[DFT-r2SCAN] Mo5Y (space group Cmcm): net spin moment = 0.01 Bohr magnetons per atom
[r²SCAN+U] Fe8MgCa4O17 (space group C2): maximum magnetic moment on an individual atom = 3.97 μB, net magnetization = 0.33 T, lowest energy among non-FM spin configurations, referenced to FM = -132 meV per magnetic atom
[DFT-r2SCAN] Sr7Ga4TiTa4O24 (space group R3): crystallographic density Dx = 6.90 g/cm3, energy above the lowest-energy combination of other phases = 45 meV per atom, cohesive energy per atom = 6.19 eV atom⁻¹
[r²SCAN+rVV10] Pd2La2S5 (space group C2/m): net spin moment = 0.00 Bohr magnetons per atom
[r²SCAN+rVV10] CsZr3F13 (space group R-3m), (01-12) surface: surface energy = 0.34 J/m^2
[DFT-r2SCAN] Th2Fe3Si4 (space group Cmcm): maximum magnetic moment on an individual atom = 1.77 μB, net magnetization = 0.00 T, absolute spin polarisation at the Fermi level = 0.00 %, lowest energy among non-FM spin configurations, referenced to FM = -90 meV per magnetic atom
[DFT-r2SCAN] Ti2P (space group Pnnm): volume per atom = 15.2 Å^3/atom; vs experimental value: Ti2P (P-62m): volume 14.75 Å³/atom (diffraction)
[DFT-r2SCAN] Ni5Si3 (space group P63/mcm): volume per atom = 11.1 Å^3/atom
[r²SCAN+rVV10] Au2O2F6 (space group Ibam): net spin moment = 0.00 Bohr magnetons per atom
[DFT-r2SCAN] Bi9Co2La9 (space group I4/mmm): crystallographic density Dx = 7.97 g/cm3, energy above the lowest-energy combination of other phases = 131 meV per atom, cohesive energy per atom = 4.32 eV atom⁻¹, density of states at the Fermi level = 0.30 per eV per atom
[PBEsol+DMFT at 600 K with a fixed double counting] RhCo3La4Ge4 (space group P-42m), double counting: fixed, kelvin: 600: spectral weight on magnetic ions normalised to the total at the poorer edge of the DMFT energy gap, assigned 0 if there is no gap or a broad band sets it = 0.00 %
[DFT-PBEsol] FeCoB (space group Fmmm), (210) surface: surface energy = 3.28 J/m^2
[DFT-r2SCAN] CrSi3 (space group P6222): ΔEf = -0.07 eV atom⁻¹
[r²SCAN+U+rVV10] Re2Cu3O10 (space group P-1): net magnetisation per magnetic atom with non-collinear spins allowed = 0.00 μB
[r²SCAN with spin-orbit coupling in second variation] MnPo2 (space group P-3m1): orbital contribution μL to the moment of the most magnetic atom in r²SCAN = 0.134 μB
[r²SCAN+rVV10] CoPtGa2Te6 (space group P2/m): ΔEf = -0.34 eV atom⁻¹
[r²SCAN+rVV10] NiP2Se7 (space group P-1): volume per atom = 26.2 Å^3/atom
[DFT-r2SCAN] TaMg (space group P4/nmm): crystallographic density Dx = 8.37 g/cm3, energy above the lowest-energy combination of other phases = 41 meV per atom, cohesive energy per atom = 4.80 eV atom⁻¹, density of states at the Fermi level = 0.78 per eV per atom
[DFT-r2SCAN] Zn3MgS4 (space group I4/mmm): net spin moment = 0.00 Bohr magnetons per atom
[DFT-r2SCAN] TiBaP2 (space group Cmme): crystallographic density Dx = 3.97 g/cm3, energy above the lowest-energy combination of other phases = 171 meV per atom, cohesive energy per atom = 4.48 eV atom⁻¹, density of states at the Fermi level = 0.09 per eV per atom
[DFT-r2SCAN] NbTaSi2N6 (space group Pmc21): ΔEf = -1.14 eV atom⁻¹
[r²SCAN+rVV10] Bi4Sn2AuNi (space group C2/m): volume per atom = 27.6 Å^3/atom
[DFT-r2SCAN] MoTaC (space group C2/m), (001)-oriented surface: work function Φ = 4.40 eV
[DFT-r2SCAN] CaC2As2 (space group Pm): density of states at the Fermi level = 0.09 per eV per atom